First-principles data

orthorhombic MgPbS2 in #59 (uniaxially strained by -1% along [100]) was studied in PBEsol, where its frequency of the lowest Γ-point optical mode (negative values denote imaginary frequencies) equals -78.88 cm^-1, its average ε∞ equals 9.620 and its orientationally averaged refractive index in the long-wavelength limit equals 3.102.
hexagonal Zn2AsI in #187 (pressure: 2 GPa) was studied in PBEsol, where its Fermi-level density of states equals 0.204 states/eV per atom and its avg. Fermi velocity vF equals 6.181 10⁵ m/s.
tetragonal InNaO in #123 ((001) in-plane biaxial strain of +1.2%) was studied in PBEsol, where its a-axis length equals 3.387 Å, its unit-cell edge length c equals 4.421 Å, its mass per unit volume equals 5.034 g cm⁻³, its average nearest-neighbor distance equals 2.272 Å, its min. O–1NN distance equals 2.211 Å and its maximum first-shell bond length around oxygen equals 2.395 Å.
Within PBEsol, Mg4S3Te in P3m1 is found to have an average electron effective mass of 0.24 m0.
HfSnS2Se2 in Pm (+2.4% biaxial strain in the (100) plane) was studied in PET-OMAD-S+D3(BJ) (machine-learned potential), where its energy difference ΔE with respect to the unstrained lattice equals 10.11 meV per atom and its mean in-plane stress σ∥ (positive = tensile) equals 2.911 GPa.
Within PBEsol, Ge2Sb2SeTe4 in Cm (-1.5% biaxial strain in the (010) plane) is found to have a V/N of 28.3 Å³/atom.
Within PET-OMat-S (machine-learned potential), Co4Al3Fe in Im-3m is found to have a V/N of 11.5 Å³/atom.
In4GaAs2Sb3 in R3m (+2% biaxial strain in the (001) plane) was studied in PBE, where its V/N equals 33.5 Å³/atom.
Within HSE06, a sheet of WMoS2Se2 (uniaxially strained by +3.2% along a shortest lattice vector, transverse dimensions unchanged) is found to have an electron affinity (EA) of 4.12 eV.
Within r²SCAN, cubic ZnO in #216 is found to have a V/N of 11.9 Å³/atom. When ZnO (P63mc) is measured, the volume is 11.90 Å³/atom (293 K, diffraction).
Within LDA (VWN), rhombohedral SnGeBi2Te5 in #160 (+4.5% [1-100]/[0001] shear strain) (remark: doubtful: the k-points may have missed a band edge, or a crossing of bands) is found to have a calculated Eg of 0.18 eV.
Within PBE0@PBE, CdHg3Br8 in P-42m (+2% biaxial strain in the (001) plane, other dimensions held) is found to have a calculated minimum vertical band gap of 3.365 eV.
Within rev-vdW-DF2, rhombohedral Al2Ga3N3P2 in #160 is found to have a mass per unit volume of 4.121 g cm⁻³, an average nearest-neighbor distance of 2.013 Å, an a-axis length of 3.454 Å, a unit-cell edge length c of 42.96 Å and an average distance from the P site to its first coordination shell of 2.256 Å.
Within SCAN, monoclinic CrFeB8 in #10 (remark: doubtful) is found to have a D(E) averaged from about 0.2 eV below to about 0.2 eV above EF of 0.103 states/eV per atom.
orthorhombic Co4HfZrSi4 in #65 was studied in PBE, where its ΔHf equals -0.79 eV/atom.
Within LDA, VO2(R) (+2% uniaxial deformation along [001], cell otherwise fixed) is found to have a D(E) averaged from about 0.2 eV below to about 0.2 eV above EF of 0.590 states/eV per atom, a near-EF spin polarization of 62.11 %, a largest atomic spin magnetic moment of 0.874 μB, an energy difference ΔE with respect to the unstrained lattice of 3.780 meV per atom and a σ (uniaxial, tension positive) of 7.546 GPa.
tetragonal Al3In in #139 ((001) in-plane biaxial strain of -2%) was studied in PET-OMat-S (machine-learned potential) (remark: without LO-TO splitting), where its top zone-centre optical mode equals 231 cm^-1.
Within r²SCAN, tetragonal Y2CuGa8 in #123 (uniaxially strained by +1% along [100]) is found to have a unit-cell edge length c of 10.87 Å, a mass per unit volume of 6.550 g cm⁻³, an average nearest-neighbor distance of 2.755 Å, a min. Cu–1NN distance of 2.517 Å, a maximum first-shell bond length around copper of 2.538 Å and a strain averaged over the two transverse directions of -0.261 %.
Within LDA, orthorhombic GaAlN2 in #31 is found to have a mh* (harmonic average over directions) of 0.614 m0.
Within AM05, WP in P-6m2 is found to have a D(E) averaged from about 0.2 eV below to about 0.2 eV above EF of 0.374 states/eV per atom and an avg. Fermi velocity vF of 6.947 10⁵ m/s.
orthorhombic CdSO4 in #63 (at the lattice parameters of CaSO4) was studied in PBEsol, where its frequency of the lowest Γ-point optical mode (negative values denote imaginary frequencies) equals 43.80 cm^-1, its average ε∞ equals 3.164 and its orientationally averaged refractive index in the long-wavelength limit equals 1.779.
Within r2SCAN+D3(BJ), Mo2VReS8 in Pmm2 (-1.2% biaxial strain in the (010) plane) is found to have an a-axis length of 3.145 Å, a lattice constant b of 11.92 Å, a unit-cell edge length c of 5.423 Å, a mass per unit volume of 5.601 g cm⁻³, an average nearest-neighbor distance of 2.359 Å and a min. Mo–1NN distance of 2.373 Å.
A sheet of Mg2SnBr6 (ε_biax = -1.6% in plane) was studied in PBE, where its calculated Eg equals 2.81 eV.
marcasite-type FeSe2 in Pnnm (+1.2% uniaxial strain along [010]) was studied in HSE06 (remark: doubtful), where its calculated minimum vertical band gap equals 2.072 eV.